Ba2Fe2OS2F2 (I4/mmm) was studied in r²SCAN, where its lattice constant a equals 4.104 Å and its lattice constant c equals 19.23 Å. When it is measured, a = 4.124, c = 19.088 Å.

Within r²SCAN, Ga<sub>7</sub>N<sub>2</sub>P<sub>2</sub>As<sub>3</sub> (P1, #1) is found to have a lattice constant a of 3.746 Å, a lattice constant b of 6.427 Å and a lattice constant c of 11.13 Å.

Sn<sub>4</sub>PbSTe<sub>4</sub> (I4/mmm, #139) was studied in r²SCAN, where its lattice constant a equals 4.455 Å and its lattice constant c equals 31.48 Å.

The point defect Al<sub>Zn</sub> in ZnCo<sub>4</sub>Sc (F-43m, #216) (1 in 4) was studied in r²SCAN, where its lattice constant a equals 6.766 Å, its mean distance from the doped site to its 16 nearest neighbours equals 2.833 Å and its change in volume per atom equals 0.101 %.

SnAlCuSe<sub>4</sub> (Imma, #74) was studied in r²SCAN, where its lattice constant a equals 7.560 Å, its lattice constant b equals 7.682 Å and its lattice constant c equals 10.76 Å.

ordered CrS<sub>1.5</sub>Se<sub>0.5</sub> (P3m1, #156) was studied in r²SCAN+rVV10, where its lattice constant a equals 3.076 Å and its lattice constant c equals 12.48 Å.

CuSr<sub>2</sub> (C2/m, #12) was studied in r²SCAN, where its lattice constant a equals 15.79 Å, its lattice constant b equals 4.349 Å and its lattice constant c equals 6.888 Å.

The point defect Sc<sub>Zr</sub> in ordered Hf<sub>0.5</sub>Zr<sub>0.5</sub>Ir<sub>2</sub>Zn (P4/mmm, #123) (1 in 4) was studied in r²SCAN, where its lattice constant a equals 4.437 Å, its lattice constant c equals 6.275 Å, its mean distance from the doped site to its 8 nearest neighbours equals 2.716 Å and its change in volume per atom equals -0.529 %.

The point defect Cr<sub>Se</sub> (site 1 of 2) in γ-gallium monoselenide (1 in 14) was studied in r²SCAN+D3(BJ), where its lattice constant a equals 3.738 Å, its lattice constant c equals 23.15 Å, its mean distance from the doped site to its 3 nearest neighbours equals 2.685 Å and its change in volume per atom equals -4.811 %.

In substituting for Sn in Ca3ZnAl3Sn2 (P31m) (1 in 12) was studied in r²SCAN, where its lattice constant a equals 7.328 Å, its lattice constant c equals 4.492 Å, its mean distance from the doped site to its 9 nearest neighbours equals 3.063 Å and its change in volume per atom equals -0.042 %.

keatite (silicon(IV) oxide) was studied in HSE, where its lattice constant a equals 7.498 Å and its lattice constant c equals 9.092 Å. Measurements on it find a = 7.456, c = 8.604 Å (keatite, tetragonal).

Within r²SCAN, a sheet of Ge2PtSe2Te2 is found to have a lattice constant a of 3.812 Å, a lattice constant b of 11.45 Å and a height between the outermost atoms of 6.262 Å.

The point defect Ta<sub>W</sub> (site 3 of 4) in ordered WS<sub>0.75</sub>Se<sub>1.25</sub> (Pm, #6) (12.5% Ta) was studied in r²SCAN+D3(BJ), where its lattice constant a equals 5.671 Å, its lattice constant b equals 3.275 Å, its lattice constant c equals 12.70 Å, its mean distance from the doped site to its 6 nearest neighbours equals 2.499 Å and its change in volume per atom equals 0.540 %.

Sb substituting for P (next to 3 Cu and 6 Mn) in La2Cu9Mn3P7 (P-6) (1 in 14) was studied in r²SCAN (remark: not the ground state), where its lattice constant a equals 9.698 Å, its lattice constant c equals 3.915 Å, its mean distance from the doped site to its 9 nearest neighbours equals 2.747 Å and its change in volume per atom equals 2.081 %.

Ni<sub>2</sub>Sr<sub>2</sub>As<sub>2</sub>N (C2/m, #12) was studied in r²SCAN, where its lattice constant a equals 11.60 Å, its lattice constant b equals 3.969 Å, its lattice constant c equals 7.050 Å, its density equals 5.738 g/cm³, its mean distance to the nearest neighbour equals 2.207 Å and its β of the conventional cell equals 125.5 °.

Within r²SCAN, the point defect Zn<sub>Fe</sub> in ferric fluoride (I4<sub>1</sub>/amd, #141) (1 in 8) is found to have a lattice constant a of 7.303 Å, a lattice constant c of 10.31 Å, a mean distance from the doped site to its 6 nearest neighbours of 1.999 Å and a change in volume per atom of -0.524 %.